Simulation summary

MnTiF$_{5}$ (space group C2/c, No. 15) was studied in r2SCAN+U, where its volume equals 13.5 Å3/atom.
Within r2SCAN+rVV10, RbFeAs (space group P4/nmm, No. 129) is found to have a formation energy per atom of -0.33 eV per atom.
YbMgS$_{2}$ (space group R-3m, No. 166) was studied in r²SCAN, where its formation energy per atom equals -2.01 eV per atom.
Li$_{2}$Fe$_{2}$MoO$_{5}$ (space group C2/m, No. 12) was studied in r2SCAN+U, where its volume equals 9.7 Å3/atom.
Within PBE, BiVO$_{4}$ (space group Ama2, No. 40) is found to have a ρ$_{calc}$ of 5.53 g cm⁻³, an energy above the lowest-energy combination of other phases of 24 meV atom⁻¹ and a cohesive energy per atom of 5.36 eV per atom. Experiment gives BiVO4 (pucherite, Pbcn) a density of 6.57 g/cm³ (calculated from X-ray cell).
BaZr$_{2}$F$_{10}$ (space group C2/m, No. 12) was studied in PBE0, where its volume equals 17.4 Å3/atom. Experiment gives BaZr2F10 (C2/c) a volume of 14.96 Å³/atom (diffraction).
Within r²SCAN, Tc$_{5}$SiB$_{2}$ (space group I4/mcm, No. 140) is found to have a net magnetization of 0.00 Bohr magnetons per atom.
CuBe$_{3}$S$_{4}$ (space group P-4m2, No. 115) was studied in r2SCANh, where its volume equals 15.1 Å3/atom.
Within HSE06, Na$_{3}$InBr$_{6}$ (space group P-31c, No. 163) is found to have a theoretical smallest direct band-gap energy E$_{g}$,dir of 4.12 eV.
rock-salt VN (space group Fm-3m, No. 225) (nonmagnetic calculation) was studied in r²SCAN, where its volume equals 8.6 Å3/atom. As measured, VN (Fm-3m) has a volume of 8.77 Å³/atom (diffraction).
Cs$_{2}$SiSe$_{4}$ (space group C2/m, No. 12) was studied in DD-RSH-CAM with spin-orbit coupling, where its theoretical minimum direct energy gap less the fundamental gap with the dielectric-dependent range-separated hybrid DD-RSH-CAM equals 0.04 eV.
Within r²SCAN, ordered LuAs0.25P0.75 (space group R-3m) is found to have a volume of 21.5 Å3/atom.
Within r²SCAN, HfGa$_{2}$ (space group I4$_{1}$/amd, No. 141) is found to have a volume of 17.2 Å3/atom. In the lab, it shows a volume of 17.36 Å³/atom (diffraction).
Within r2SCAN+U, Ba$_{7}$Mn$_{2}$O$_{9}$ (space group P-1, No. 2) is found to have a ρ$_{calc}$ of 5.84 g cm⁻³.
Cs$_{7}$Th$_{6}$Br$_{6}$Cl$_{25}$ (space group R-3, No. 148) was studied in r2SCAN+rVV10, where its net magnetization equals 0.00 Bohr magnetons per atom.
LaAcSe$_{2}$I$_{2}$ (space group R-3m, No. 166) was studied in HSEsol, where its formation energy per atom equals -2.06 eV per atom.
TiWBe4B4 (space group Cmmm) was studied in r²SCAN, where its net magnetization equals 0.00 Bohr magnetons per atom.
LaPdAuInSb (space group P4/nmm, No. 129) was studied in r²SCAN, where its formation energy per atom equals -0.88 eV per atom.
KBa$_{2}$GdTe$_{4}$ (space group I-4m2, No. 119) was studied in r2SCAN+rVV10, where its max. atomic moment equals 7.03 Bohr magnetons, its net magnetization equals 0.00 T and its FM stabilisation energy against the most favourable competing order equals -4.4 meV per magnetic atom.
Within HSE06, Cu$_{3}$AgP$_{8}$ (space group P-1, No. 2) is found to have a volume of 16.9 Å3/atom.
UNF (space group P4/nmm, No. 129) was studied in r²SCAN, where its volume equals 14.7 Å3/atom.
LuAgCd (space group P-62m) was studied in r²SCAN, where its theoretical band gap E$_{g}$ equals 0.00 eV.
Within r²SCAN, Pb3Bi2Si3O12 (space group P21) is found to have a ρ$_{calc}$ of 7.29 g cm⁻³, an energy above the lowest-energy combination of other phases of 12 meV atom⁻¹ and a cohesive energy per atom of 5.16 eV per atom.
Within r²SCAN, WReB2 (space group Amm2) (no spin) is found to have a formation energy per atom of -0.22 eV per atom.